## BaPd2As2 in I4/mmm
r2SCAN results
formation energy: -0.85 eV per atom

## Rb2ZrF6 in Cmcm
r2SCAN results
calculated least direct gap: 6.59 eV

## Gd3O4I in R-3m
BEEF-vdW results
formation energy: -3.14 eV per atom

## rhodium with successive overlayers of Ni2, Co1, Re1, Au1 and Ag1 (strain +1.5%)
PBEsol results
strain energy of magnet and cap: 2.32 J/m²

## rock salt YS
PBE results
volume: 21.1 Å³ per atom
experiment: volume 20.65 Å³/atom (diffraction)

## MoS2: monolayer MoS2 with 3 Mo removed, structure 095b43
Our DFT code (PBEsol) results
energy from the start: 0.32 eV

## GaAs doped to 10^17.44 cm⁻³ with zinc, grown at 800 °C in 10^−4 bar of hydrogen with the anion chemical potential a fraction 0.7 of the way from the anion-poor to the anion-rich limit, and subsequently annealed at 600 °C
VASP (PBEsol) results
log10 of the holes per cm³: 17.40
acceptor level: 0.0212 eV
log10 of the compensating charge per cm³: 14.69
supersaturation: -1.29 eV

## HgV2O6 in C2/m
r2SCAN+rVV10 results
density: 6.11 g/cm³
energy above competing phases: 6 meV/atom
cohesive energy: 5.17 eV/atom